DFT results

[DFT-PBEsol] tetragonal NiPt2Y [P4/mmm, tetragonal]: elastic constant C12 = 138.4 GPa, elastic constant C13 = 137.1 GPa, elastic constant C33 = 265.2 GPa, elastic constant C44 = 91.05 GPa, maximum local spin moment = 0.284 μB, VRH Poisson's ratio = 0.304
[DFT-HSE06] orthorhombic B4Mg [Pnma, orthorhombic]: maximum distance from Mg to its first-shell neighbors = 2.474 Å
[r²SCAN50] triclinic B3KS5 [P1, triclinic]: calculated minimum direct band gap = 6.290 eV
[vdW-DF-cx] hexagonal CdCoSc3 [P6_3/mmc, hexagonal]: density of states N(E) averaged over approximately EF ± 0.2 eV = 1.237 states/eV per atom
[vdW-DF-C09] orthorhombic CoNi3Si4Ta4 [Pmm2, orthorhombic]: density of states N(E) averaged over approximately EF ± 0.4 eV = 0.436 states/eV per atom
[DFT-r2SCAN] tetragonal ordered Ba0.25Ca0.75MgBiH [I4mm, tetragonal]: electron effective mass m* = 0.34 m₀
[MACE-MPA-0 (machine-learned potential)] hexagonal CuGeNi6 [P-6m2, hexagonal], +3% uniaxial strain along [1-100]: strain energy = 5.488 meV/atom, uniaxial stress (tension positive) = 5.235 GPa
[DFT-r2SCAN] hexagonal CuTe2Ti6 [P-62m, hexagonal], on the lattice of Zr6CuTe2: density of states N(E) averaged over approximately EF ± 0.2 eV = 0.848 states/eV per atom
[DFT-HSE06] orthorhombic CoFe4Ni2 [Fmm2, orthorhombic] (remark: doubtful: it includes the strain energy of another functional's geometry): heat of formation = -0.09 eV per atom
[DFT (LDA)] MgTi2O4 [Cmcm], -3% biaxial strain in the (001) plane: calculated bandgap = 0.00 eV
[DFT-PBEsol] monoclinic AgAu3Sn3 [Cm, monoclinic], +1% biaxial strain in the (100) plane: density of states N(E) averaged over approximately EF ± 0.2 eV = 0.364 states/eV per atom, strain energy = 1.166 meV/atom, mean in-plane stress (negative in compression) = 0.874 GPa
[PBEsol+DMFT] tetragonal FeP2SrV [I-4m2, tetragonal]: calculated bandgap = 0.00 eV
[DFT-HSE06] CaFeOS [Cmc21]: calculated bandgap = 3.08 eV [observed: CaFeOS (polar hexagonal layered, CaZnOS type, P63mc): band gap = 1.43 eV (powder, diffuse reflectance UV-visible spectroscopy)]
[DFT-r2SCAN] tetragonal AuCaCdGe2 [I-4m2, tetragonal], on the lattice of BaAuCdGe2: density of states N(E) averaged over approximately EF ± 0.2 eV = 0.236 states/eV per atom
[r²SCAN+rVV10] triclinic C4H6Cl10Si4 [P-1, triclinic], at 8 GPa: mh* (harmonic average over directions) = 1.622 m₀
[r²SCAN+D3(BJ)] triclinic C4N5S3 [P-1, triclinic], at 3 GPa: atomic volume = 12.0 Å^3/atom [observed: C4N5S3 (P-1) at ambient pressure: volume = 13.91 Å³/atom (293 K, diffraction)]
[DFT-HSE06] Fe2PdB2 [P4/mbm]: calculated bandgap = 0.00 eV
[DFT-PBEsol] Mg3MoN3 [Cmcm], +1.6% biaxial strain in the (001) plane: density of states N(E) averaged over approximately EF ± 0.4 eV = 0.147 states/eV per atom, strain energy = 5.061 meV/atom, mean in-plane stress (negative in compression) = 4.330 GPa
[DFT-r2SCAN] Ni3Fe [Pmmn]: magnetic moment = 1.27 μB per atom [observed: Fe0.25Ni0.75 (Pm-3m): saturation moment per atom = 1.22 μB (single crystal, 300 K, atomically ordered, volume magnetization)]
[DFT-PBEsol] hexagonal EuHgPb [P6_3mc, hexagonal]: atomic volume = 27.8 Å^3/atom
[DFT-PBEsol] rhombohedral Cu3Se2Te2V [R3m, rhombohedral]: mh* (harmonic average over directions) = 0.466 m₀, energy relative to the Cmm2 ordering = 3.425 meV/atom
[MACE-MPA-0 (machine-learned potential)] tetragonal Al4AsBP4 [I-4, tetragonal]: bulk modulus B0 = 95 GPa
[r²SCAN+D3(BJ)] triclinic SSe [P1, triclinic] (remark: doubtful: it relaxed to a cell whose proportions differ from the given one's by over 8%): electron effective mass m* = 0.95 m₀
[DFT-PBEsol] RbLiPtF6 [P-31m]: heat of formation = -1.59 eV per atom